At the r2SCAN level, BaYAgO3 (space group P21/m) shows a calculated smallest direct band-gap energy E_g,dir of 2.93 eV.
According to HSE06, Cr3NiNa3S8 (space group R-3m) has a calculated smallest direct band-gap energy E_g,dir of 0.92 eV.
According to HSE06, C5H7ClN2NiO4 (space group Pna2_1) has a calculated smallest direct band-gap energy E_g,dir of 3.41 eV.
Measurements on Ga2O3 (C2/m) find a smallest direct gap of 4.9 eV (β, ARPES) and a band gap of 4.6 eV (β). According to GW (G0W0 from r2SCAN), β-gallium sesquioxide has a calculated smallest direct band-gap energy E_g,dir of 4.94 eV, a Z_VBM of 0.78, a quasiparticle weight at the conduction band minimum of 0.84, a calculated E_g (with SOC) of 4.84 eV and a calculated minimum direct band gap with spin-orbit coupling of 4.94 eV.
At the HSE06 level, tantalum oxide phosphate (TaO(PO4)) (space group Cc) shows a calculated smallest direct band-gap energy E_g,dir of 5.30 eV, a calculated E_g (with SOC) of 5.26 eV and a calculated minimum direct band gap with spin-orbit coupling of 5.26 eV.
At the HSE06 level, Mg2CdO6S (space group P-1) shows a calculated smallest direct band-gap energy E_g,dir of 4.70 eV and a calculated E_g (with SOC) of 4.70 eV.
In experiments on MgSiN2 (Pna21), the smallest direct gap is 6.35 eV (film, optical transmittance) and the band gap is 5.6 eV (X-ray emission and absorption). At the HSE06 level, chalcopyrite magnesium silicon nitride shows a calculated smallest direct band-gap energy E_g,dir of 4.96 eV and a calculated E_g (with SOC) of 4.74 eV.
At the HSE06 level, Cs2GeCl4 (space group I4/mmm) shows a calculated smallest direct band-gap energy E_g,dir of 2.13 eV and a calculated E_g (with SOC) of 2.08 eV.
At the HSE06 level, Ir3InBa4O12 (space group C2/m) shows a calculated smallest direct band-gap energy E_g,dir of 0.92 eV.
According to r2SCAN, Bi2CaO5 (space group P2_1/c) has a calculated smallest direct band-gap energy E_g,dir of 1.36 eV and a calculated E_g (with SOC) of 1.37 eV.
According to HSE06, K4OBr2 (space group I4/mmm) has a calculated smallest direct band-gap energy E_g,dir of 2.20 eV and a calculated E_g (with SOC) of 2.19 eV.
At the HSE06 level, Cs2KGdAt6 (space group Fm-3m) shows a calculated smallest direct band-gap energy E_g,dir of 3.63 eV and a calculated E_g (with SOC) of 2.97 eV.
At the HSE06 level, Np2LaRb3Te6 (space group C2/m) shows a calculated smallest direct band-gap energy E_g,dir of 2.04 eV.
According to HSE06, V9O17 (space group P-1) has a calculated smallest direct band-gap energy E_g,dir of 1.04 eV.
According to HSE06, ThLa2Se5 (space group Pnma) has a calculated smallest direct band-gap energy E_g,dir of 1.79 eV, a calculated E_g (with SOC) of 1.63 eV and a calculated minimum direct band gap with spin-orbit coupling of 1.63 eV.
According to HSE06, YAgNa2F6 (space group P2_1/c) has a calculated smallest direct band-gap energy E_g,dir of 4.97 eV and a calculated E_g (with SOC) of 4.75 eV.
According to HSE06, Mo3K2As4O20 (space group C2/c) has a calculated smallest direct band-gap energy E_g,dir of 4.35 eV and a calculated E_g (with SOC) of 4.33 eV.
According to HSE06, MnFr2F6 (space group Fm-3m) has a calculated smallest direct band-gap energy E_g,dir of 5.63 eV and a calculated E_g (with SOC) of 5.21 eV.
At the r2SCAN+rVV10 level, H2BrI (space group Cm) shows a calculated smallest direct band-gap energy E_g,dir of 4.50 eV and a calculated E_g (with SOC) of 3.78 eV.
At the HSE06 level, IrLuRa2O6 (space group Fm-3m) shows a calculated smallest direct band-gap energy E_g,dir of 1.13 eV.
According to r2SCAN+rVV10, Ga3CuAs2Te2 (space group P-4m2) has a calculated smallest direct band-gap energy E_g,dir of 0.40 eV and a calculated E_g (with SOC) of 0.28 eV.
According to HSE06, LaSbS2Br2 (space group P2_1/c) has a calculated smallest direct band-gap energy E_g,dir of 3.04 eV, a calculated E_g (with SOC) of 2.92 eV and a calculated minimum direct band gap with spin-orbit coupling of 2.97 eV.
According to HSE06, BiErI6 (space group C2) (remark: 4f levels left out) has a calculated smallest direct band-gap energy E_g,dir of 3.68 eV.
According to r2SCAN+U, PuAcTl2O6 (space group C2/m) has a calculated smallest direct band-gap energy E_g,dir of 1.63 eV and a calculated E_g (with SOC) of 1.36 eV.
According to r2SCAN+rVV10, C14H10ClN3S (space group P-1) has a calculated smallest direct band-gap energy E_g,dir of 3.27 eV.
At the HSE06 level, TiMnLu2O6 (space group P2_1/c) shows a calculated smallest direct band-gap energy E_g,dir of 3.16 eV.
At the HSE06 level, LiAgIn2Te4 (space group I-42m) shows a calculated smallest direct band-gap energy E_g,dir of 1.27 eV, a calculated E_g (with SOC) of 1.01 eV and a calculated minimum direct band gap with spin-orbit coupling of 1.01 eV.
According to HSE06, TlNiMo2O8 (space group P-3m1) has a calculated smallest direct band-gap energy E_g,dir of 1.16 eV and a calculated E_g (with SOC) of 0.85 eV.
At the HSE06 level, ZnCd2K3F9 (space group P-3m1) shows a calculated smallest direct band-gap energy E_g,dir of 5.81 eV and a calculated E_g (with SOC) of 5.40 eV.
According to r2SCAN, Ti6ScBi7O24 (space group P1) has a calculated smallest direct band-gap energy E_g,dir of 2.71 eV and a calculated E_g (with SOC) of 2.48 eV.
At the HSE06 level, U2BaN4 (space group Fd-3m) shows a calculated smallest direct band-gap energy E_g,dir of 2.32 eV.
At the HSE06 level, Th2CCl3 (space group C2/m) shows a calculated smallest direct band-gap energy E_g,dir of 0.98 eV, a calculated E_g (with SOC) of 0.66 eV and a calculated minimum direct band gap with spin-orbit coupling of 0.96 eV.